Simulation summary

compound	symmetry	system	method	remark	result	lab value
InSbTe3	-	2D form	hybrid DFT (HSE06)	doubtful	ionization potential 5.16 eV	-
Ru2PtAgAl	I4mm	+1.5% uniaxial strain along [110]	WC	doubtful	total energy per atom referenced to zero strain 1.499 meV atom⁻¹	-
C15 ScIr2	Fd-3m	+1.6% biaxial strain parallel to (110)	DFT-PBE	-	density of states N(E) averaged over approximately E_F ± 0.2 eV 0.696 states/eV per atom; total energy per atom referenced to zero strain 10.12 meV atom⁻¹; average of the two in-plane principal stresses (tension taken as positive) 5.825 GPa	-
NbMoSe4	-	2D form, under an in-plane biaxial strain of -0.8%	PET-MAD-S 1.6 (machine-learned potential)	-	total energy per atom referenced to zero strain 1.482 meV atom⁻¹; mean in-plane stress (σ_xx + σ_yy)/2 (negative in compression) -0.891 N/m	-
ordered MgGe0.5Sn0.5O3	Cc	under biaxial strain of +1.5% in the (100) plane, other dimensions fixed	DFT-PBE	-	total energy per atom referenced to zero strain 2.649 meV atom⁻¹; average of the two in-plane principal stresses (tension taken as positive) 2.411 GPa	-
TiMoS2Se2	Pm	-	PBE+D3(BJ)	-	E_form -0.91 eV atom⁻¹	-
ordered Ba0.5Sr0.5ZrO3	Pmm2	+1.5% biaxial strain parallel to (001)	DFT (r2SCAN)	-	calculated min. direct gap 3.970 eV	-
AuAg2In3	Amm2	-2% [100] uniaxial strain	DFT-PBE	-	density of states N(E) averaged over approximately E_F ± 0.2 eV 0.288 states/eV per atom	-
ordered NiGe0.5Si0.5	P21/m	+2.4% [100] uniaxial strain	DFT (LDA)	-	density of states N(E) averaged over approximately E_F ± 0.2 eV 0.301 states/eV per atom	-
SnCdS2	P4/mmm	-	rVV10	-	atomic volume 23.2 Å³/atom	-
CoNiSSe	P-6m2	-	DFT-PBEsol	doubtful: it includes the strain energy of another functional's geometry	E_form -0.27 eV atom⁻¹	-
ordered Hf0.5Ti0.5WSi2	Pm	-	PET-OMat-S (machine-learned potential)	-	Voigt–Reuss–Hill shear modulus 92.52 GPa; E_VRH 236.8 GPa	-
CaCu5-type LaCo5	-	under biaxial strain of +2% in the (0001) plane, other dimensions fixed	CHGNet 0.3.0 (machine-learned potential)	-	total energy per atom referenced to zero strain 8.886 meV atom⁻¹; average of the two in-plane principal stresses (tension taken as positive) 4.663 GPa	-
ordered InSe0.5S0.5	-	2D form, uniaxial ΔL/L_0 = +1% along the in-plane direction orthogonal to a shortest lattice vector	PBEsol+D3	doubtful	directionally averaged hole effective mass (harmonic mean) 2.988 m_e	-
GaN	P63/mmc	P = 1.5 GPa	rev-vdW-DF2	-	atomic volume 14.9 Å³/atom	GaN (P63mc) at ambient pressure: volume = 11.52 Å³/atom (diffraction)
wurtzite InN	P63mc	-0.75% [1-100] uniaxial strain	GFN1-xTB (tight binding)	-	lowest ω_opt(Γ) (< 0 if imaginary) 67.77 cm⁻¹	-